Simulation summary

* δ-NaAsSe$_2$: PBE atomic volume 28.0 Å³/atom [measured: volume = 26.13 Å³/atom (diffraction)]
* Au$_2$Nb (P6/mmm): BEEF-vdW atomic volume 17.9 Å³/atom [measured: volume = 16.69 Å³/atom (diffraction)]
* CaC2 (I4/mmm): RPBE atomic volume 16.9 Å³/atom [measured: CaC2 (P-1): volume = 16.32 Å³/atom (diffraction)]
* orthorhombic zinc silicon nitride (Pna2$_1$): revPBE atomic volume 10.7 Å³/atom
* C14 ZrAl2 (P63/mmc): HSEsol atomic volume 17.3 Å³/atom
* NiYC$_2$ (Amm2): BEEF-vdW atomic volume 12.3 Å³/atom
* 3R-cuprous ferrite: r²SCAN+rVV10 atomic volume 11.2 Å³/atom [measured: volume = 11.41 Å³/atom (diffraction)]
* Ni2VGa (Fm-3m): r2SCAN atomic volume 11.8 Å³/atom [measured: volume = 12.23 Å³/atom (diffraction)]
* rhombohedral antimony triiodide: BEEF-vdW atomic volume 48.9 Å³/atom [measured: volume = 42.20 Å³/atom (diffraction)]
* BaSnS2 (P21/c): rVV10 atomic volume 29.9 Å³/atom [measured: volume = 28.57 Å³/atom (diffraction)]
* C15 ScAl2 (Fd-3m): revPBE atomic volume 18.5 Å³/atom
* HgIn2Se4 (I-4): PBE atomic volume 30.5 Å³/atom [measured: volume = 28.00 Å³/atom (diffraction)]
* AlNbNi$_2$ (Fm-3m): PET-OMat (a learned potential that was trained on PBE), at its own relaxed structure and not DFT's atomic volume 13.4 Å³/atom
* Heusler Pd2TiSn (Fm-3m): MS2 atomic volume 16.5 Å³/atom
* half-Heusler SnPdHf (F-43m): rev-vdW-DF2 atomic volume 21.0 Å³/atom [measured: volume = 20.83 Å³/atom (diffraction)]
* zirconium trichloride (P6$_3$/mcm): r²SCAN0 atomic volume 28.7 Å³/atom [measured: ZrCl3 (C2/m): volume = 40.84 Å³/atom (diffraction)]
* alpha-copper(I) thiocyanate: SCAN atomic volume 16.0 Å³/atom [measured: volume = 16.53 Å³/atom (diffraction)]
* NbFeSb (F-43m): revPBE+D3 atomic volume 16.8 Å³/atom
* monoclinic ZnB₁₂O₂₄H₁₀ (P2₁/c, no. 14): PBEsol atomic volume 8.9 Å³/atom [measured: volume = 8.94 Å³/atom (296 K, diffraction)]
* demicheleite-(I) (bismuth sulfoiodide): HSEsol atomic volume 30.3 Å³/atom [measured: volume = 29.62 Å³/atom (diffraction)]
* HoCoO3 (Pnma): revTPSS atomic volume 10.1 Å³/atom [measured: volume = 10.27 Å³/atom (diffraction)]
* AlHfAu$_2$ (Fm-3m): optB86b-vdW atomic volume 17.8 Å³/atom
* antifluorite magnesium stannide: PBE+D3 atomic volume 25.2 Å³/atom [measured: volume = 25.80 Å³/atom (diffraction)]
* potassium blue bronze (Mo$_{10}$K$_3$O$_{30}$): HSE06 atomic volume 14.5 Å³/atom [measured: volume = 14.08 Å³/atom (diffraction)]